compound; symmetry; experimental value; functional; volume [A^3/atom]
monoclinic hafnium molybdate; #15; -; HSE06; 13.0
tetragonal Ta5Ge3; #140; -; r2SCAN; 16.5
trigonal Ba2Y3Te4F2; #164; -; r2SCAN+rVV10; 28.4
orthorhombic TmPdGa2; #63; volume = 17.85 Å³/atom (diffraction); r2SCAN; 17.8
half-Heusler LiMgP; -; -; r2SCAN; 17.9
Sc5GeS4; I4/m; -; r2SCAN; 18.4
hexagonal Pt6SbAsTe2; #187; -; r2SCAN+D4; 19.4
cubic SrCdO2; #227; -; r2SCAN; 14.9